Calculated properties

trigonal Pb7Sn (space group P3m1, #156)
functional: PET-OMat-S (machine-learned potential)
volume per atom: 42.6 Å3/atom

alpha-HScO2 (space group Pnma, #62)
functional: GGA-PBE
calculated electronic band gap: 4.65 eV

SrTiPt2Ga2 (space group Imm2), at 0.5 GPa
functional: GGA-PBEsol
volume per atom: 19.1 Å3/atom

Zr2N2S (space group P63/mmc), at 3 GPa
functional: GGA-PBEsol
volume per atom: 14.0 Å3/atom
experimental value: Zr2N2S (P63/mmc) at ambient pressure: volume 14.47 Å³/atom (diffraction)

trigonal ordered MoS1.5Te0.5 (space group P3m1, #156), uniaxial strain ∥ [11-20]: -1%
functional: rVV10
volume per atom: 20.2 Å3/atom

monoclinic Co5Pd3 (space group C2/m, #12), uniaxial strain ∥ [010]: -4.5%
functional: GGA-PBEsol
remark: doubtful
strain-induced change in total energy: 26.33 meV atom⁻¹

trigonal V2S2SeTe (space group P3m1, #156), lattice fixed to that of Mo2S2SeTe
functional: PBE+D3(BJ)
N(E) within ~0.2 eV of E_F: 0.579 states/eV per atom
spin polarization near the Fermi level: -53.06 %
highest spin magnetic moment among all atomic sites: 0.874 Bohr magnetons

K2NiF4-type Ba2RuO4 (space group I4/mmm, #139), uniaxial strain ∥ [100]: -1%
functional: MACE-MPA-0 (machine-learned potential)
volume per atom: 15.9 Å3/atom

monoclinic La2ScYO6 (space group P2_1/c, #14)
functional: GGA-PBE
average electron effective mass: 1.53 m_0

Ga5Al3As8 (space group P3m1), P3m1 order with 38% unlike pairs
functional: LDA
calculated lowest direct bandgap: 0.338 eV

trigonal GaAlNP (space group P3m1, #156), uniaxial strain ∥ [11-20]: -2.4%
functional: GGA-PBEsol
mean transverse strain ε_trans: 0.670 %

orthorhombic Ca2ZrSnO6 (space group Pmm2, #25)
functional: revPBE
remark: doubtful
harmonic average of the effective mass of holes over crystal directions: 1.649 m_0